DFT results

According to PET-OMat-S (machine-learned potential), orthorhombic NiFe3B2 (Fmm2, orthorhombic) has an atomic volume of 9.0 Å³/atom.
According to SevenNet-0 (machine-learned potential), tetragonal TiZrBa2O6 (P4/mmm, tetragonal) ((001)-plane biaxial strain: -2%) has an atomic volume of 13.9 Å³/atom.
According to r2SCAN, orthorhombic NbPb2ScO6 (Pmm2, orthorhombic) has an atomic volume of 13.9 Å³/atom.
At the PBEsol level, β-AuTi3 (Pm-3n, cubic) ((001)-plane biaxial strain: +2%) shows an atomic volume of 16.4 Å³/atom. As measured, unstrained AuTi3 (Pm-3n) has a volume of 16.54 Å³/atom (diffraction).
At the PBEsol+D3(BJ) level, trigonal HgCd2Se3 (P3m1, trigonal) shows an atomic volume of 27.3 Å³/atom.
According to SevenNet-l3i5 (machine-learned potential), hexagonal Ni2Co5SiGe3 (P-6m2, hexagonal) (P = 6 GPa) has an atomic volume of 11.8 Å³/atom.
At the PBE level, orthorhombic AlIn3Sb3As (Pmmm, orthorhombic) (uniaxial strain ∥ [100]: -0.8%) shows an atomic volume of 26.4 Å³/atom.
At the PBE level, cubic perovskite SrNbO3 (Pm-3m) shows an atomic volume of 13.4 Å³/atom. Measurements on SrNbO3 (Pnma) find a volume of 13.07 Å³/atom (diffraction).
According to MACE-MPA-0 (machine-learned potential), FeB-type TiSi ((010)-plane biaxial strain: +3%) has an atomic volume of 15.3 Å³/atom.
At the SevenNet-0 (machine-learned potential) level, hexagonal Hf2P (P-62m, hexagonal) shows an atomic volume of 18.0 Å³/atom.
At the PBE+U level, orthorhombic NiCrCdO4 (Cmcm, orthorhombic) shows an atomic volume of 13.0 Å³/atom.
According to PBE, tetragonal V2Zr2GeSi (P4mm, tetragonal) has an atomic volume of 16.7 Å³/atom.
At the PBE+D3(BJ) level, ZrPtS4 (P2/m) (-0.8% biaxial strain in the (100) plane) shows an atomic volume of 19.5 Å³/atom.
At the PBEsol level, cubic InPt4La (F-43m, cubic) ((001)-plane biaxial strain: +0.5%) shows an atomic volume of 18.6 Å³/atom.
According to PET-OMat-S (machine-learned potential), rhombohedral SnCdMgGeO6 (R3, rhombohedral) ((0001)-plane biaxial strain: -3%) has an atomic volume of 11.0 Å³/atom.
According to PBEsol, monoclinic InScN2 (C2/m, monoclinic) ((001)-plane biaxial strain: -0.8%) has an atomic volume of 11.8 Å³/atom.